Computed values

At the r²SCAN level, HIn2Ti6 [No. 225] shows a lightness (L*) of 79, a color coordinate a* of -1, a CIELAB b* of 6 and a CIELAB chroma C* of 6.
At the r²SCAN level, Pt4Sn3Y2Zn [No. 115] shows a free-carrier plasma frequency of 4.35 eV, an rms band velocity at the Fermi level of 5.72 ×10⁵ m/s, a ρλ of 15.2 ×10⁻¹⁶ Ω m², a lowest Drude plasma frequency of 2.99 eV, a maximum Drude plasma frequency of 4.89 eV and a ρλ product along the best axis of 11.9 ×10⁻¹⁶ Ω m².
At the r2SCAN+rVV10 level, RbAgPS3 [C2/m] shows a 4p orbital population per Rb atom (occupied states) of 6.0, a band center ε_4p − E_VBM of occupied Rb states of -9.91 eV, a 4d orbital population per Ag atom (occupied states) of 9.8, a band center ε_4d − E_VBM of occupied Ag states of -3.39 eV, a 3p orbital population per P atom (occupied states) of 2.9 and a 3p orbital population per S atom (occupied states) of 4.7.
At the r²SCAN level, CuTiW [No. 129] shows a shortest Cu–Cu distance of 2.56 Å, a distance between the nearest titanium and copper atoms of 2.63 Å and a shortest W–W distance of 2.70 Å.
According to HSE06, K2Mg2O3 [P21/c] has a calculated minimum direct energy gap of 4.63 eV and a calculated SOC-corrected band gap of 4.63 eV.
At the r²SCAN level, GaRh2Zn6 [No. 12] shows a C44 of 81.4 GPa, a C55 of 78.1 GPa, a C66 of 51.4 GPa, a C15 of -0.9 GPa, a C25 of -1.9 GPa and a C35 of -5.3 GPa.
According to r2SCAN+rVV10 shifted to the HSE06 gap, Cs2CaMgBi2 [P-4m2] has an ordinary-ray index of refraction at a wavelength of 589 nm of 3.54 and a refractive index n in the crystallographic c direction at λ = 589 nm of 3.36.
According to r²SCAN, Si4Sr2YZn4 [No. 71] has an ε′(633 nm) of 11 and an imaginary part of the relative permittivity at 633 nm of 14.
According to r²SCAN, NbNi6V [No. 25] has a mean atoms-in-molecules (AIM) charge on Nb of 1.27 e, a mean atoms-in-molecules (AIM) charge on V of 1.17 e and a mean atoms-in-molecules (AIM) charge on Ni of -0.41 e.
At the r2SCAN shifted to the HSE06 gap with spin–orbit coupling level, Na6U2Mo4O21 [P-1] shows a real part of the refractive index at 589 nm with the electric field 40° off the b axis of 1.95, a refractive index at 589 nm for light polarized at 30° to a of 1.97 and a 589 nm refractive index for polarization 45° off the c-axis of 2.02.
At the r²SCAN level, Cu3MgY2 [No. 164] shows an imaginary part of the interband dielectric function at 0.5 eV of 117, an imaginary part of the interband dielectric function at 0.75 eV of 46, an imaginary part of the interband dielectric function at 1 eV of 21, an imaginary part of the interband dielectric function at 1.25 eV of 12, an imaginary part of the interband dielectric function at 1.5 eV of 9.8 and an imaginary part of the interband dielectric function at 2 eV of 9.0.
At the r2SCAN+rVV10 level, C18H16S2 [No. 2] shows a conduction-band effective mass of 4.40 m_0.
According to r²SCAN, Al6RhZn2 [No. 189] has a C_abs/V of a small sphere in water (400–700 nm) of 7.4 μm²/μm³ and a C_abs/V of a small sphere in water (700–1350 nm) of 3.0 μm²/μm³.
According to r2SCAN+rVV10, AmCsS2 [No. 166] has a mean energy of the filled sulfur 3p states measured from the Fermi level of -2.52 eV.
At the r²SCAN level, CuPd6W [No. 123] shows a shear modulus μ of 83.9 GPa, an E-modulus of 222 GPa, a Poisson's ratio ν of 0.32, a theoretical density of 12.7 g/cm³, a B of 207 GPa and a universal anisotropy of 1.1.
According to r²SCAN, SbF3 [P212121] has a 5s orbital population per Sb atom (occupied states) of 1.7, a band center ε_5s − E_VBM of occupied Sb states of -4.80 eV, a 5p orbital population per Sb atom (occupied states) of 1.1, a band center ε_5p − E_VBM of occupied Sb states of -3.45 eV, a 2p orbital population per F atom (occupied states) of 5.6 and a band center ε_2p − E_VBM of occupied F states of -3.19 eV.
When PdC10N2H8Br2Cl2 (P-1) is measured, the volume is 14.00 Å³/atom (150 K, diffraction). At the r2SCAN+rVV10 level, PdC10N2H8Br2Cl2 [P-1] shows an average volume per atom of 14 Å3/atom.
At the r²SCAN level, CaMg5Rh2 [No. 71] (remark: metallic, and in good metals electrons carry most of the heat) shows a bulk/shear modulus ratio of 2.20, a longitudinal acoustic velocity of 4.74 km/s, a v_t of 2.52 km/s, an average elastic wave velocity v_m of 2.82 km/s, a T_D of 303 K and a minimum lattice thermal conductivity of 0.71 W/(m·K).
According to r2SCAN+U, Cl6MnNpTl [No. 163] has a magnetic moment per atom of 0.0 Bohr magnetons per atom.
According to r²SCAN, Ag3F12Mg4 [No. 204] has a magnetic moment per atom of 0.1 Bohr magnetons per atom.
According to r²SCAN, Ba2Zn4In3Sn [P-4m2] has an average volume per atom of 26 Å3/atom.
According to r²SCAN, LaSc2Ag [P4mm] has a lightness (L*) of 82, a color coordinate a* of 0.00, a CIELAB b* of 6 and a CIELAB chroma C* of 6.
According to r²SCAN, Cu3Ga4IrLa2 [No. 115] has a 3d orbital population per Cu atom (occupied states) of 9.7, a mean energy of the filled copper 3d states measured from the Fermi level of -3.31 eV, a 4s orbital population per Ga atom (occupied states) of 1.2, a mean energy of the filled gallium 4s states measured from the Fermi level of -6.50 eV, a 4p orbital population per Ga atom (occupied states) of 2.3 and a mean energy of the filled gallium 4p states measured from the Fermi level of -2.72 eV.
According to HSE06, As4Cu2Pd2Ti3 [No. 6] has a largest magnitude of the magnetisation integrated over one Ti-centred atomic sphere of 0.68 μ_B.
According to r2SCAN+U, Rb2Mn(SeO4)2·6H2O [No. 14] has a magnetic moment per atom of 0.2 Bohr magnetons per atom.
According to r²SCAN, Ga6LaRh [No. 123] has an EFG tensor eigenvalue V_zz for La of 6.22 ×10²¹ V/m², a lanthanum electric field gradient (EFG) asymmetry parameter of 0.00, a magnitude of e²qQ/h at the La site of 31.0 MHz, a frequency of the uppermost La NQR line of 6.64 MHz, an EFG tensor eigenvalue V_zz for Rh of 0.61 ×10²¹ V/m² and a rhodium electric field gradient (EFG) asymmetry parameter of 0.00.
At the r2SCAN shifted to the HSE06 gap level, Ca3N8O6P6 [No. 147] shows a long-wavelength index of refraction of 1.87, a high-frequency dielectric constant of 3.49, an index of refraction at 589 nm of 1.89, an optical anisotropy Δn in the long-wavelength limit of 0.004, a birefringence at a wavelength of 589 nm of 0.006 and an Abbe number (ν_d) of 53.
At the r²SCAN level, AgBiCaF6 [No. 102] shows an EFG tensor eigenvalue V_zz for Ag of 6.15 ×10²¹ V/m², a silver electric field gradient (EFG) asymmetry parameter of 0.87, an EFG tensor eigenvalue V_zz for Ca of 1.88 ×10²¹ V/m², a calcium electric field gradient (EFG) asymmetry parameter of 0.87, a magnitude of e²qQ/h at the Ca site of 1.85 MHz and a frequency of the uppermost Ca NQR line of 0.365 MHz.
At the r2SCAN+U level, Sr3FeSb2O9 [C2/m] shows a theoretical density of 6.01 g/cm³.
At the r²SCAN level, Fe4MgW [No. 216] shows a mean atoms-in-molecules (AIM) charge on Mg of 1.59 e, a mean atoms-in-molecules (AIM) charge on W of -0.15 e and a mean atoms-in-molecules (AIM) charge on Fe of -0.36 e.
According to HSE06, O5Se2Y2Zr2 [No. 139] has a calculated electronic band gap of 2.7 eV.
According to r²SCAN, O7P2Pd2 [No. 15] has an average volume per atom of 13 Å3/atom.